Task: estimate the DFT-HSE06 result for D022 NbAl₃ (-1.5% uniaxial strain along [100]).
Answer: lowest optical phonon frequency at Γ (imaginary shown as negative) 179.2 cm-1

Q: What does DD-r2SCANH+SOC give for AgHg2AlSe4 (space group I-42m)?
A: The calculated E_gap is 0.95 eV.

Q: What does PET-OMat-S+D3(BJ) (machine-learned potential) give for Be₂HgZnS₄ (space group P3m1)?
A: The formation enthalpy is -0.73 eV/atom.

Task: estimate the MACE-MPA-0 (machine-learned potential) result for ZrMoSi (space group P6̄2m).
Answer: atomic volume 16.8 Å³ per atom

Q: What does DFT-PBEsol give for Sc₄Ga₃N₇ (space group R3m)?
A: The formation enthalpy is -1.23 eV/atom.

Task: estimate the DFT-r2SCAN result for YAl2Ga2N5 (space group R3m) (on the lattice of ScAl2Ga2N5) (remark: without LO-TO splitting).
Answer: highest-frequency Γ mode without LO–TO splitting 845 cm-1

Q: What does MS0 give for SrPt₂SiAl (space group I4̄m2) (on the lattice of SrPt2GaAl)?
A: The DOS near EF (about ±0.2 eV) is 0.449 states/eV per atom.

Q: What does DFT-r2SCAN give for delta′-Ti2N (space group I41/amd) (-1% biaxial strain in the (100) plane)?
A: The atomic volume is 12.4 Å³ per atom.
As measured, unstrained Ti2N (I41/amd) has a volume of 12.58 Å³/atom (diffraction).